First-principles data

## HfNb3Zn4 (I4/mmm)
DFT-PBEsol results
elastic constant C33: 203.1 GPa
elastic constant C44: 119.8 GPa
Poisson's ratio (Hill average): 0.315
longitudinal speed of sound in a polycrystal: 4.979 km/s
transverse speed of sound in a polycrystal: 2.586 km/s
elastic Debye temperature: 342.5 K

## GaAlInB2N5 (Cm), -2.4% biaxial strain in the (001) plane
QSGW results
calculated smallest direct gap: 3.943 eV

## KNaCu2Se2 (P-3m1), -3% biaxial strain in the (0001) plane
DFT-r2SCAN results
remark: without LO-TO splitting
highest zone-center phonon frequency: 245 cm⁻¹

## Ag2FeSnS4 (Fmm2)
MACE-MPA-0 (machine-learned potential) results
formation energy: -0.3 eV per atom
experiment: Ag2FeSnS4 (I-42m): formation enthalpy -345.3 kJ/mol, or -0.4473 eV/atom (powder, 298 K, solid-state EMF at 450-514 K)

## Mg2SeTe (R3m), -1.2% biaxial strain in the (0001) plane
PBEsol on HSE06 bands with spin–orbit coupling results
electron mobility at 300 K (mean over directions): 331.9 cm²/(V s)
electron mobility at 300 K (in the strained plane, on average): 318.2 cm²/(V s)
electron mobility at 300 K (normal to the strained plane): 359.3 cm²/(V s)
hole mobility at 300 K (mean over directions): 39.02 cm²/(V s)
hole mobility at 300 K (in the strained plane, on average): 57.54 cm²/(V s)
hole mobility at 300 K (normal to the strained plane): 1.978 cm²/(V s)

## La2PtAg (P4/mmm), on the lattice of Y2PtAg
DFT-PBEsol results
resistivity times mean free path, ρλ (in the basal plane): 7.146 10⁻¹⁶ Ω m²
resistivity times mean free path, ρλ (along c): 10.14 10⁻¹⁶ Ω m²

## In4AsP3 (Pm-3m), -1% uniaxial strain along [110]
DFT-PBEsol results
remark: without LO-TO splitting
highest zone-center phonon frequency: 245 cm⁻¹

## zinc(II) oxide (ZnO) (P42/mmc)
CHGNet 0.3.0 (machine-learned potential) results
volume: 12 Å³ per atom
experiment: ZnO (P63mc): volume 11.90 Å³/atom (298 K, diffraction)

## CaHOF (R3m), +0.8% biaxial strain in the (0001) plane
r2SCAN+D4 results
static dielectric constant: 5

## Ba2CuS3 (Immm)
DFT-HSE06 results
volume: 27 Å³ per atom

## Ba3Ca (P-6m2)
DFT-PBEsol results
volume: 53 Å³ per atom

## Cu6ZnGe (P-6m2)
DFT-r2SCAN results
volume: 12 Å³ per atom